Ba2Sr2Au3 [I213] by r²SCAN+rVV10 => total magnetic moment per atom 0.00 μB/atom
ZnBeGe2N4 [I-4] by DD-RSH-CAM => computed Eg (DD-RSH-CAM) 4.41 eV
Ti5AgSn3 [P63/mcm], (0001)-oriented surface by r²SCAN+rVV10 => E_vac − EF 3.77 eV
AgZn2InTe4 [I-4] by r²SCAN+rVV10 => V/N 30.6 Å3/atom
Pd6Al [R-3m], (10-14)-oriented surface by DFT (r2SCAN) => specific surface energy 1.61 J m⁻²
AgBO2 (silver metaborate) [Cc] by hybrid DFT (HSE06) => heat of formation -1.58 eV atom⁻¹
CsSnTeSe2 [P-1] by r²SCAN+rVV10 => V/N 35.8 Å3/atom
Mg2Ga2Se5 [P-3m1] by r²SCAN+rVV10 => crystallographic density Dx 4.64 g/cm3, ΔE vs. competing phases 8 meV/atom, cohesive energy 3.62 eV atom⁻¹
KCr(PO4)F [Pna21] by r²SCAN+U => crystallographic density Dx 3.20 g/cm3, ΔE vs. competing phases -33 meV/atom
ZnSc11W12O48 [P1] by r²SCANh => computed E_gap 1.56 eV
NaFeO2 [Pna21] by r²SCAN+U => largest site-resolved magnetic moment 3.70 Bohr magnetons, net magnetization 0.00 T, lowest energy among non-FM spin configurations, referenced to FM -281.6 meV per magnetic atom; vs experimental value: ordered moment = 4.2 μB (β, for Fe, 290 K); NaFeO2 (R-3m): saturation moment per atom = 1.25 μB (in a saturating field, pulsed-field magnetization to 25 T)
MgZnSn [F-43m] by DFT (r2SCAN) => heat of formation -0.12 eV atom⁻¹